According to OFR2, trigonal MoSi4C5 (P3m1, trigonal) has an enthalpy of formation of -0.1 eV/atom. At the LDA level, SrSiO3 (P212121) (on the lattice of BaSiO3) shows a calculated minimum vertical band gap of 4.276 eV. According to r2SCAN, tetragonal MgCs2I2Cl2 (I4/mmm, tetragonal) (-2.25% uniaxial deformation along [100], cell otherwise fixed) has a total (electronic + ionic) dielectric constant of 10. According to HISS+SOC, tetragonal In4TaHf (P4/mmm, tetragonal) ((001) biaxial strain, ε = +2%) has a calculated E_gap of 0.0 eV. According to PBEsol, rhombohedral CoLuH6 (R-3m, rhombohedral) ((0001) biaxial strain, ε = +0.75%) has a volume of 7 Å³/atom. At the PBEsol level, SrThF6 (Fm-3m) (remark: doubtful) shows a hole eff. mass (directional harmonic avg.) of 1.825 m0. According to HSE06, monoclinic Hg4CdS3Te2 (Cm, monoclinic) has a volume of 29 Å³/atom. According to r2SCAN, BaScAuTe3 (Cmcm) has a calculated E_gap of 0.6 eV. At the r2SCAN level, MgPb2SnTe2S2 (P2/m) shows a Te–neighbour distance averaged over the 6 closest atoms of 3.053 Å and a S–neighbour distance averaged over the 6 closest atoms of 3.049 Å. At the rVV10 level, monoclinic BiSbSTe2 (P2/m, monoclinic) shows a volume of 32 Å³/atom. According to PBEsol, scheelite-type BaMoO4 (I41/a) has a C33 of 84.15 GPa, a C44 of 27.81 GPa, a Poisson's ratio from the Hill-averaged bulk and shear moduli of 0.325, a longitudinal sound speed in the polycrystalline material of 4.392 km/s, a vt (polycrystal) of 2.237 km/s and an elastic-constant Debye temperature TD of 294.1 K. Experimentally, it has a Debye temperature of 295 K (calorimetric, relaxation calorimetry at very low temperatures). According to HSE06, orthorhombic Hg2CdSe2Te (Imm2, orthorhombic) (keeping the MgHg2Se2Te lattice) has a calculated minimum vertical band gap of 0.321 eV. At the DD-RSH-CAM level, KCaBiI6 (P312) (+1.6% biaxial strain in the (0001) plane) shows a calculated minimum vertical band gap of 4.559 eV. According to PBEsol, tetragonal Ag2MgSiSe4 (I-4, tetragonal) (remark: doubtful) has an average high-frequency dielectric constant of 7.531, a phonon thermal conductivity κph in the plane normal to c at room temperature of 0.599 W/m·K and a long-wavelength refractive index n∞ averaged over polarisation directions of 2.744. According to HISS+SOC, beta-elemental tin (ε_[110] = -1.5%, uniaxial) has a calculated E_gap of 0.0 eV. When unstrained Sn (I41/amd) is measured, the band gap is 0 eV (a metal, no gap). According to PBEsol, Cs2CoS2F (P-3m1) has a conduction-band effective mass of 0.93 m0. According to TASK, trigonal YLa5O9 (P3m1, trigonal) (remark: doubtful) has a hole eff. mass (directional harmonic avg.) of 4.307 m0. At the r2SCAN level, monoclinic YLaK2O4 (P2/m, monoclinic) ([010], [001] shear strain component = +1.12%) shows a calculated E_gap of 4.0 eV. At the r2SCAN level, tetragonal Al3Rh2Mn (P4/mmm, tetragonal) ((001) biaxial strain, ε = +0.75%) shows an electronic DOS in a window of about ±0.2 eV centered on the Fermi energy of 0.275 states/eV per atom, a spin polarization around the Fermi energy of 13.35 %, a largest atomic spin magnetic moment of 3.048 Bohr magnetons, a strain energy Es of 1.232 meV atom⁻¹ and a direction-averaged in-plane stress σip (positive for tension) of 1.697 GPa. According to PBEsol, RbSr2TaO5 (Immm) has a volume of 16 Å³/atom. According to LDA, tetragonal Al3Co4Ge (P4/mmm, tetragonal) has a net magnetization of 0.1 μB per atom. According to WC, orthorhombic Cd3ZnAu4La2 (C222, orthorhombic) (remark: doubtful: it includes the strain energy of another functional's geometry) has a ΔE_mix vs. I4/mmm LaAu2Zn2 and I4/mmm LaAu2Cd2 of 5.530 meV atom⁻¹. According to MACE-MPA-0 (machine-learned potential), hexagonal NbTi2Si3 (P-6m2, hexagonal) has a G_Hill of 29.20 GPa, a VRH Young's modulus of 81.12 GPa, a C11 of 122.1 GPa, a C12 of 113.1 GPa, a C13 of 106.2 GPa and a C33 of 241.8 GPa. At the r2SCAN level, monoclinic RbCs3Te4 (Pm, monoclinic) shows a density of 4.617 g/cm3, an average nearest-neighbor distance ⟨dNN⟩ of 3.297 Å, an a-axis lattice constant of 6.162 Å, a unit cell dimension b of 5.019 Å, a c of 11.57 Å and a cell angle beta (conventional cell) of 90.91 degrees. At the PBEsol level, orthorhombic W3Ta (Cmcm, orthorhombic) shows an elastic-constant Debye temperature TD of 350.4 K. At the HSE06 level, orthorhombic Zn3Ag3Pd2CoSc3 (Imm2, orthorhombic) shows a net magnetization of 0.1 μB per atom. At the PBEsol level, rhombohedral AlSc2Y2N5 (R-3m, rhombohedral) shows a lowest zone-centre optic mode frequency (negative when imaginary) of 92.17 cm^-1. At the PBEsol level, monoclinic GaAlSc2N4 (C2/m, monoclinic) ((001) biaxial strain, ε = +1.2%) shows a volume of 10 Å³/atom. According to PBEsol, post-perovskite magnesium metasilicate (ε_[010] = +2%, uniaxial) (remark: without LO-TO splitting) has a highest phonon wavenumber at q = 0 (without LO–TO splitting) of 802 cm^-1. As measured, unstrained MgSiO3 (R-3) has a highest zone-centre phonon of 802 cm⁻¹ (powder, 293 K, Raman spectroscopy). According to rev-vdW-DF2, trigonal tribarium diarsenide (Ba3As2) (P-3m1, trigonal) has a volume of 39 Å³/atom. According to optB86b-vdW, VFeSb (P63/mmc) (+1.5% uniaxial strain along [1-100]) (remark: doubtful) has a spin polarization around the Fermi energy of 8.07 % and a largest atomic spin magnetic moment of 0.213 Bohr magnetons. At the HSE06 level, half-Heusler lithium zinc arsenide (under 4.5 GPa) shows a calculated minimum vertical band gap of 1.992 eV. In experiments on LiZnAs (F-43m) at ambient pressure, the band gap is 1.51 eV (300 K, optical absorption edge).